Calculated properties

SnC9Si2 in P-4m2, tetragonal, +1.2% uniaxial strain along [110] | DFT (r2SCAN) | atomic volume: 9 Å³/atom
FePdF6 in R-3, rhombohedral | DFT (r2SCAN) | atomic volume: 12 Å³/atom
SmAuO2 in R-3m, rhombohedral | DFT (PBEsol) | atomic volume: 17 Å³/atom
FePt3Ni2 in P-1, C2/m order | DFT (PBEsol) | atomic volume: 13 Å³/atom
Y2TaN3O in Immm, orthorhombic, at 5 GPa | DFT (r2SCAN) | atomic volume: 13 Å³/atom
TaNbSe5 in C2/m, monoclinic | MACE-MPA-0 (machine-learned potential) | atomic volume: 28 Å³/atom
PtSCl2 in P-1, triclinic, -2.4% biaxial strain in the (100) plane | vdW-DF-C09 (remark: doubtful: it relaxed to a cell whose proportions differ from the given one's by over 8%) | atomic volume: 20 Å³/atom
Zr4C2PSe in P-6m2 | DFT (PBEsol) | atomic volume: 16 Å³/atom
Sr2PtHg in R3m, rhombohedral | DFT (PBEsol) | atomic volume: 35 Å³/atom
Pt3Te2 in R32, rhombohedral, -1.5% biaxial strain in the (11-20) plane | DFT (PBEsol) | atomic volume: 20 Å³/atom
CaAsF in Cmcm | SevenNet-l3i5 (machine-learned potential) (remark: doubtful: it relaxed to a cell whose proportions differ from the given one's by over 8%) | atomic volume: 18 Å³/atom
InNbO4 in P-1, triclinic | DFT (PBEsol) | atomic volume: 11 Å³/atom; vs experiment: InNbO4 (P2/c): volume = 11.96 Å³/atom (diffraction)